Compound; Space group; Case; Theory; Remark; Mean atomic volume [Å3/atom]; measured
Zn2SeTe; Pm; Pm order with 44% unlike pairs; Stillinger-Weber (force field); -; 26; -
ThZn₄C₄; I4/m; -; DFT (r2SCAN); -; 13; -
Ta4NbWCN5; Pm; +0.75% uniaxial strain along [010]; DFT (PBE); -; 12; -
stannite-type Ag₂ZnSnS₄; -; biaxial ε∥ = +2.4%, (100) plane; PET-OMAD-S (machine-learned potential); -; 22; -
GaSb-I; -; -; DFT (PBEsol); -; 29; -
TaMoPt₂; Pmm2; -; EAM (force field); -; 16; -
CrO₃; Ama2; uniaxial strain ε = -1.5% along [001]; DFT-LDA; -; 13; unstrained CrO3 (Ama2): volume 14.71 Å³/atom (diffraction)
Au₂CuGe₃; P3̄m1; biaxial ε∥ = -0.75%, (0001) plane; MACE-MPA-0 (machine-learned potential); -; 19; -
Cu2ZnSnS3Se; P1; +3.6% uniaxial strain along [010]; DFT (PBEsol); -; 20; -
ScGe₂SbTe₅; P3m1; biaxial ε∥ = +0.5%, (0001) plane; rev-vdW-DF2; -; 29; -
FeSi-type MnSi; -; uniaxial strain ε = +1% along [110]; DFT (PBE); -; 12; unstrained MnSi (P213): volume 11.82 Å³/atom (diffraction)
MgSnO₃; R3c; -; rigid-ion Morse (force field); -; 11; -
Zr₂Co₂In; P4/mbm; -; DFT (PBEsol); -; 16; -
alpha-cristobalite GeO2; P41212; -1.6% biaxial strain in the (001) plane; PET-MAD-S 1.6 (machine-learned potential); -; 14; unstrained GeO2 (P42/mnm): volume 9.23 Å³/atom (diffraction)
Al₂B₃N₅; C2; -; PET-MAD-S 1.6 (machine-learned potential); -; 8; -
elpasolite-type Cs₂AgInF₆; -; -; MACE-MPA-0+D3(BJ) (machine-learned potential); -; 19; -
RbGaO₂; Fd3̄m; biaxial ε∥ = +2%, (001) plane; PET-OMat-S (machine-learned potential); -; 19; -
CeHf; R-3m; -; TPSS; -; 24; -
V₂SSe₃; P3m1; biaxial ε∥ = -2%, (0001) plane; DFT-LDA; doubtful; 18; -
B2 FeCo; Pm-3m; -; DFT (r2SCAN); -; 11; volume 11.66 Å³/atom (diffraction)
KMo3Te3; P63/m; -; DFT (PBEsol); -; 26; -
MgTiO₃; C2/m; biaxial ε∥ = +2%, (001) plane; DFT (r2SCAN); -; 11; unstrained MgTiO3 (R-3): volume 10.25 Å³/atom (diffraction)
Sc2In2GaN5; R3m; -; PET-OMat-S+D3(BJ) (machine-learned potential); -; 11; -
WVSi2; Pmm2; +1.2% biaxial strain in the (010) plane; DFT (PBE); -; 14; -